crystal; space group; system; theory; remark; result; expt.
Ca₂CrO₄; Pbam; (111) surface plane; r²SCAN; -; work function 2.8 eV; -
Sc₂TaS₆; R-3; (11-23) surface plane; r2SCAN+D4; -; work function 6.4 eV; -
ZnO; I-43m; -; HSE06; -; volume per atom 15 A^3/atom; ZnO (P63mc): volume 11.90 Å³/atom (293 K, diffraction)
CaInTe₂; P4/mmm; (111) surface plane; r2SCAN+rVV10; -; E_surf 0.5 J/m2; -
VIO₅; P2₁; -; HSE06; -; calculated band gap Eg 3.7 eV; -
Ca₄Be₃(SeO₄)F₁₂; P-4m2; -; a hybrid's calculation of manganese's light (HSE06 ΔSCF on r2SCAN+U's structure, scaled to measurement); -; Eem(Mn²⁺) 2.68 eV; -
Sr₄Zr₃Ti₃O₁₆; C2; -; r²SCAN; -; volume per atom 13 A^3/atom; -
LaSc₄O₆; Cmcm; -; r²SCAN; -; "modulus of rigidity 94 GPa; modulus of elasticity in tension 239 GPa"; -
Fe₂RuIr; Fm-3m; -; r²SCAN; -; "largest atomic magnetic moment 3.29 μ_B; magnetic polarization J 0.00 T; magnitude of the spin polarization at the Fermi level 0.00 %; FM stabilisation energy against the most favourable competing order -43.8 meV per magnetic atom"; -
VGeSi; P3₂12; -; r²SCAN; -; compression modulus 164 GPa; -
GeSiO₄; P3₁21; -; HSE06; -; formation energy -2.3 eV/atom; -
Y₂ZrO₄F₂; P-3m1; -; r2SCAN+rVV10; -; "density ρ 5.58 g/cc; decomposition energy (negative if stable) 45 meV atom⁻¹; atomization energy per atom 7.16 eV/atom"; -
CaMgCu₂P₂; P-3m1; (01-12) surface plane; r2SCAN+rVV10; -; work function 3.6 eV; -
Li₃Ti₃W₅Os₅Ir₃Si₈; Amm2; -; r²SCAN; -; magnetic moment per atom 0.0 μB per atom; -
Lu₂YSiC; Cmcm; He interstitial (Heᵢ); r²SCAN; in a cell of 20 atoms; "He–host binding energy for a single guest atom -1.38 eV; ΔV on adding one He atom 1.3 Å3"; -
Mo6Os7Ir2N3; Pmm2; -; r²SCAN; -; volume per atom 13 A^3/atom; -
La₂ThTa₂N₆; I4/mmm; -; r²SCAN; -; compression modulus 194 GPa; -
ZnAl2SiN4; I-42m; (111) surface; r²SCAN; may be polar; E_surf 3.2 J/m2; -
Zr₄Pb₂C₃; R-3m; -; r²SCAN; -; volume per atom 18 A^3/atom; -
LaRh2B2; I4/mmm; (001) surface, another cut; PBEsol; -; work function 1.4 eV; -
AlNbTe₂; P-3m1; -; PBEsol; -; "density ρ 6.81 g/cc; decomposition energy (negative if stable) 361 meV atom⁻¹; density of states at the Fermi level 0.30 per eV per atom"; -
ReCoP; Pnma; (210) surface plane; r²SCAN; -; work function 4.7 eV; -
InGa₃As₃P; Pmn2₁; -; r2SCAN+rVV10; -; volume per atom 23 A^3/atom; -
Sc₃Ge₆SbTe₁₂; P-1; (100) surface plane; r²SCAN; perhaps lowered by a distortion; E_surf 0.2 J/m2; -